First-principles data

[SCAN] zinc-blende manganese mononitride: volume = 9.4 Å³ per atom
[MACE-MPA-0 (machine-learned potential)] MgHg₂BeTe₄ (I4̄): volume = 32.4 Å³ per atom
[DFT-PBEsol] WC-type ZrS (P-6m2), +1% biaxial strain in the (10-10) plane: volume = 17.5 Å³ per atom [measured: unstrained ZrS (P4/nmm): volume = 19.88 Å³/atom (diffraction)]
[DFT-PBEsol] In₅N₂PAs₂ (R3m), +2.4% biaxial strain parallel to (0001): volume = 22.8 Å³ per atom
[r2SCAN+SOC] Li₂PdBa (R3̄m): volume = 25.4 Å³ per atom
[PBEsol+U] ZnBe₃S₃Te (R3m): volume = 17.2 Å³ per atom
[DFT-PBEsol] fcc Ir (Fm-3m), -0.8% uniaxial strain along [110]: volume = 14.0 Å³ per atom [measured: unstrained Ir (Fm-3m): volume = 14.15 Å³/atom (diffraction)]
[HISS] Cd2HgZnSTe3 (Amm2): volume = 30.6 Å³ per atom
[DFT-PBEsol] BiNb₂Li₃O₉ (P3̄m1): volume = 12.7 Å³ per atom
[rev-vdW-DF2] ordered La₃As₁.₅P₀.₅ (Cm): volume = 33.1 Å³ per atom
[HSEsol] divanadium hydride (C2/m): volume = 9.1 Å³ per atom
[DFT (LDA)] Ga₂InN₂As (Imm2), -1.5% biaxial strain parallel to (001): volume = 15.5 Å³ per atom
[MACE-MPA-0 (machine-learned potential)] Ag3Cd2BiO6 (C2/m), -3% biaxial strain in the (010) plane: volume = 16.2 Å³ per atom
[DFT-r2SCAN] B7PSb6 (I-4m2): volume = 17.1 Å³ per atom
[DFT-HSE06] HgAg₂SiS₂Se₂ (C2): volume = 24.2 Å³ per atom
[MS-B86bl] Rh₄Ti (I4/mmm): volume = 14.1 Å³ per atom
[DFT-r2SCAN] ScAlN2 (P-4m2), -1% biaxial strain in the (110) plane: volume = 12.3 Å³ per atom
[DFT-HSE06] Pd4Ge (Cmmm): volume = 15.8 Å³ per atom
[r2SCAN+SOC] Ti2In (Cmcm), -2.25% biaxial strain in the (001) plane: volume = 17.8 Å³ per atom
[DFT (LDA)] 2H-tin(IV) sulfide (P3̄m1), -1.6% biaxial strain parallel to (101̄0): volume = 21.2 Å³ per atom
[DFT-r2SCAN] YAcNa₂S₄ (P2/m), under 4.5 GPa pressure: volume = 23.0 Å³ per atom
[BLYP] Rb2HgSiSe4 (I-42m): volume = 33.2 Å³ per atom
[PET-OMAD-S+D3(BJ) (machine-learned potential)] Al₆P₂As₃Sb (Pmm2): volume = 22.3 Å³ per atom
[SCAN] SnBeSb₂ (I4̄2d): volume = 28.0 Å³ per atom
[DFT-r2SCAN] SiGeN₂O (P2₁): volume = 12.8 Å³ per atom
[DFT-r2SCAN] ScCoNiB2 (I-4m2): volume = 10.0 Å³ per atom
[r2SCAN+D3(BJ)] TeSbI (P2₁/m): volume = 37.3 Å³ per atom [measured: TeSbI (C2/m): volume = 34.63 Å³/atom (diffraction)]
[DFT-r2SCAN] Ca₂BaS₃ (Immm): volume = 27.8 Å³ per atom
[PET-OMat-S (machine-learned potential)] NiCuSb2 (P-3m1): volume = 18.7 Å³ per atom [measured: volume = 18.26 Å³/atom (diffraction)]
[DFT-PBEsol] beta-gallium(III) oxide (C2/m): volume = 10.6 Å³ per atom [measured: volume = 10.44 Å³/atom (273 K, diffraction)]
[r2SCAN+D3(BJ)+SOC] LiZnBiF6 (P3): volume = 11.4 Å³ per atom
[DFT-PBEsol] HgCuAgSiS₄ (I4̄): volume = 20.1 Å³ per atom